First-principles data

[GGA-PBEsol] Ta2NbN3 (P-6, No. 174), -3.6% biaxial strain in the (0001) plane: average DOS within approximately ±0.2 eV of the Fermi level = 0.110 states/eV per atom
[PET-OMat-S (machine-learned potential)] Sn11Si (Cm): ΔH_f = 0.04 eV atom⁻¹
[PBE+D3(BJ)] ZnGeN2 (P-6m2, No. 187), at 6 GPa: volume per atom = 12.1 Å^3/atom [experiment: ZnGeN2 (Pna21) at ambient pressure: volume 11.40 Å³/atom (diffraction)]
[r²SCAN] ordered Cd0.1Zn0.9 (Amm2, No. 38), -0.75% biaxial strain in the (001) plane: volume per atom = 14.9 Å^3/atom
[r²SCAN] ordered GeZr0.5Hf0.5O3 (Pmm2, No. 25): volume per atom = 13.9 Å^3/atom
[SevenNet-l3i5+D3(BJ) (machine-learned potential)] ordered CuAl0.5Ga0.5O2 (P-3m1, No. 164): incompressibility = 170 GPa
[PBE+D3(BJ)] CdCl2-type NiCl2 (R-3m, No. 166), -1.5% biaxial strain in the (0001) plane: volume per atom = 19.2 Å^3/atom [experiment: unstrained NiCl2 (R-3m): volume 20.31 Å³/atom (diffraction)]
[PW91] WSiC2 (P3m1, No. 156): average DOS within approximately ±0.2 eV of the Fermi level = 0.384 states/eV per atom
[GGA-PBEsol] FeV2O6 (C2/m, No. 12): volume per atom = 12.6 Å^3/atom
[GGA-PBEsol] Sn3Si5 (P-43m) (remark: without LO-TO splitting): top zone-centre optical mode = 424 cm⁻¹
[r²SCAN] SnGeSi2O8 (Imm2): CBM effective mass = 0.33 m_e
[HSE] B6P (R-3m, No. 166): calculated direct band gap = 3.484 eV
[GGA-PBEsol] α-Ga2O3 (R-3c, No. 167): incompressibility = 220 GPa [experiment: bulk modulus 220 GPa (powder, synchrotron X-ray diffraction in a diamond-anvil cell)]
[GGA-PBE] LiCoF4 (P2_1/c, No. 14), +1% uniaxial strain along [100] (remark: not the ground state): volume per atom = 11.3 Å^3/atom [experiment: unstrained LiCoF4 (P21/c): volume 10.65 Å³/atom (diffraction)]
[GGA-PBEsol] PdNiCo2Sn4 (P-3m1): theoretical density = 9.092 g/cm3, mean NN distance = 2.568 Å, length of lattice vector a = 3.909 Å, c lattice constant = 10.46 Å, average of the 8 shortest interatomic distances from the Co site = 2.579 Å
[r²SCAN] ordered AlSb0.25P0.25As0.5 (Pm, No. 6), -3% biaxial strain in the (001) plane (remark: without LO-TO splitting): top zone-centre optical mode = 421 cm⁻¹
[r2SCAN+D3(BJ)] HfZr2TaSe8 (C2/m), +1.2% shear strain between [001] and [010]: calculated band gap E_g = 0.00 eV
[GGA-PBE] HfSnO4 (Pmn2_1, No. 31): ΔH_f = -2.59 eV atom⁻¹
[SevenNet-0 (machine-learned potential)] Nb2O5 (I4/mmm, No. 139): volume per atom = 19.7 Å^3/atom [experiment: Nb2O5 (C2/c): volume 11.91 Å³/atom (diffraction)]
[GGA-PBE] CdZn5O6 (P3m1, No. 156), -0.5% biaxial strain in the (0001) plane (remark: doubtful: the gap is so narrow that the bands may be inverted): CBM effective mass = 0.08 m_e
[GGA-PBE] Ni9Ga3C (P4/mmm): volume per atom = 11.3 Å^3/atom
[r²SCAN] GeSi3 (P-4m2): volume per atom = 20.7 Å^3/atom
[GGA-PBE] Co2NiIn (I4/mmm): theoretical density = 9.194 g/cm3, mean NN distance = 2.615 Å, length of lattice vector a = 3.698 Å, c lattice constant = 7.696 Å, average of the 12 shortest interatomic distances from the In site = 2.651 Å
[PBEsol+D3(BJ)-ATM] cinnabar-type HgO, +1.5% uniaxial strain along [1-100]: volume per atom = 15.8 Å^3/atom [experiment: unstrained HgO (Imm2): volume 16.13 Å³/atom (diffraction)]